DFT results

Q: What does HSE06@PBE give for Zn2Pb6S3Se5 [Pm]?
A: The calculated band gap is 1.08 eV.

Q: What does LDA give for V3Nb3As2 [R32]?
A: The calculated band gap is 0.00 eV.

Measurements on AgBiSe2 (P-3m1) find a band gap of 0.6 eV (at an unstated temperature).
Task: estimate the GGA-PBEsol result for AgBiSe2 [P3m1].
Answer: calculated band gap 0.99 eV

Q: What does PBE0 give for HgMgSeTe [Pmm2]?
A: The calculated band gap is 1.74 eV.

Q: What does HSE06@PBE give for AgLiGeO3 [Pmm2]?
A: The calculated band gap is 1.92 eV.

Q: What does r²SCAN give for Mo2AlC MAX phase [P63/mmc] (at 3 GPa)?
A: The calculated band gap is 0.00 eV.

Q: What does r²SCAN give for CuAuBr2 [R3m] (external pressure of 1.5 GPa)?
A: The calculated band gap is 0.30 eV.

Task: estimate the MS2 result for Pb2OSe [P-4m2].
Answer: calculated band gap 0.00 eV

Q: What does HSE06@PBE give for InLiSeTe [I2_12_12_1] (-0.75% biaxial strain parallel to (001))?
A: The calculated band gap is 2.06 eV.

Task: estimate the GGA-PBE result for CuPt-ordered In2PAs [R3m] (+1% biaxial strain in the (0001) plane) (remark: doubtful: the gap is so narrow that the bands may be crossed or inverted).
Answer: calculated band gap 0.09 eV

Task: estimate the GGA-PBEsol result for Ti2Si3C5 [P3m1] (uniaxial [0001] strain of +0.5%).
Answer: calculated band gap 1.15 eV

Q: What does WC give for GeBi3SbS7 [P3m1]?
A: The calculated band gap is 0.44 eV.

Q: What does HSE06@PBE give for HfRb2Cl6 [Fm-3m] (at the lattice parameters of Cs2HfCl6)?
A: The calculated band gap is 5.80 eV.

Task: estimate the PBE+D3 result for AlGaN2 [P3m1] (P3m1 atomic arrangement with 50% mixed pairs).
Answer: calculated band gap 2.67 eV

Experimentally, Si0.5Ge0.5 (alloy, amorphous) has an optical gap of 1.43 eV (film, hydrogenated a-Si,Ge:H, about 50 at.% Ge, magnetron sputtered, Tauc plot).
Q: What does r²SCAN give for SiGe [Pmma]?
A: The calculated band gap is 0.56 eV.

Q: What does GGA-PBE give for Ru2TiCrO8 [P2/m] (at the lattice parameters of WTiRu2O8) (remark: doubtful)?
A: The calculated band gap is 0.00 eV.